LDA predicts that Li₃MgRh₄Zn₄ [Cm] (remark: doubtful: it includes the strain energy of another functional's geometry) has an enthalpy of mixing ΔH_mix from the Amm2 end members MgRhZn and LiRhZn of 18.10 meV atom⁻¹.
HISS gives a sheet of gallium(II) telluride [R-3m] (2 layers thick) a calculated Eg of 1.77 eV. Experiment gives GaTe (C2/m) a band gap of 1.67 eV (nanostructure, 4 layers, room-temperature photoluminescence peak).
MACE-MPA-0 (machine-learned potential) gives Mg₈CuAuO₁₀ [P4/m] a highest zone-center phonon frequency of the computed cell of 525.5 1/cm.
SCAN gives a Liᵢ⁰ center in Na₂CaZn₂O₄ [C2/m] (relative to the pure elements, supercell of 27 atoms) (remark: doubtful: it includes the strain energy of another functional's geometry) a defect formation energy of 0.32 eV.
r²SCAN+D3(BJ) predicts that Si substituting for Sn (8-fold site) in Sr5Sn3 [Fmmm] (1 in 12) has an energy of substitution of 1.31 eV.
LDA gives the (100) facet of SrZn₂Ge₂ [P4/nmm] (slab thickness = 8.7 Å) an electron work function of 4.01 eV.
PBEsol predicts that Sc4Ir3Ag [R-3m] has a DOS within ~0.2 eV of EF of 0.494 states/eV per atom, a GH of 49.93 GPa, a polycrystalline Young's modulus (Hill) of 135.2 GPa, a C11 of 235.3 GPa, a C12 of 125.9 GPa and a C13 of 106.0 GPa.
HSE06 predicts that a Ba_Sr center (site 2 of 2) in Sr₅Cu₂O₈ [I4/mmm] (1/15 substitution) has an energy of substitution of 0.62 eV.
HSE06 predicts that the (11-20) surface of CdZn3Se2Te2 [P3m1] (8.4 Å film) has a calculated Eg of 2.54 eV.
r2SCAN predicts that a Si_C⁰ center in Sn₂Si₅C [Pm] (32-atom host supercell) has an average outward displacement of the defect's nearest neighbors of 0.316 Å and a largest displacement magnitude among host-lattice atoms of 0.354 Å.
PBEsol gives an I_Cl center (site 2 of 3) in β-Y₂NCl₃ (1/18 substitution) an energy of substitution of 1.28 eV.
r²SCAN+rVV10 predicts that a V_Sb⁰ center in Ga₆P₅Sb [P3m1] (relative to the pure elements, supercell of 48 atoms) (remark: doubtful) has a defect formation energy of 1.68 eV.
MACE-MPA-0 (machine-learned potential) predicts that a V_Pd⁰ center in Co₂PdNi [I-4m2] (relative to the pure elements, supercell of 32 atoms) has a defect formation energy of 1.75 eV.
r2SCAN predicts that NiAg₂CuIr₃ [Cm] has a cell volume per atom of 14.1 Å3/atom.
HSE06 gives Tl₂ZnSiTe₄ [I-42m] a calculated largest eigenvalue gap in the neighborhood of the Fermi level of 0.995 eV and a calculated HOMO-LUMO gap of 0.995 eV.
PBEsol predicts that the (010) facet of aluminium telluride [Cc] (slab thickness = 6.3 Å) has a VBM depth below vacuum of 5.13 eV.
r2SCAN predicts that the (100) facet of BaPd₂Ag₄ [I4/mmm] (slab thickness = 3.5 Å) has a surface energy of 1.08 J/m2.
LDA predicts that ordered Sn₀.₅Ge₀.₂₅Si₀.₂₅ [P-3m1] has a DOS within ~0.2 eV of EF of 0.231 states/eV per atom.
r²SCAN+rVV10 gives the (100) facet of LaFeCoB₂ [I-4m2] (slab thickness = 7.3 Å) an electron work function of 3.94 eV.
PBEsol+SOC predicts that a Gd_Cd center in NaCl-type cadmium sulphide (1/16 substitution) (remark: doubtful) has a net spin magnetisation per cell of 6.686 μB, a largest single-site spin moment (m_max) of 6.688 μB and a largest orbital moment magnitude on any atom of 0.084 μB.
LDA predicts that cobalt distannide [I4/mcm] has a DOS within ~0.4 eV of EF of 0.565 states/eV per atom.
GAM gives a Zr_Ta center in TaFe₄Zn [F-43m] (1/4 substitution) a DOS within ~0.4 eV of EF of 0.889 states/eV per atom, a spin polarization ratio near the Fermi energy of -41.81 %, a net spin magnetisation per cell of 33.83 μB and a largest single-site spin moment (m_max) of 2.430 μB.
HSE06 gives a (100) film of MgRh₂Zn₂ (about 14 Å thick, orientation given in the ordered crystal's axes, with aluminum in place of the outermost zinc) a DOS within ~0.2 eV of EF of 0.255 states/eV per atom.
PBEsol gives the (110) facet of Mn₄Co₃Ni [P4/mmm] (slab thickness = 8.0 Å) a surface energy of 2.60 J/m2.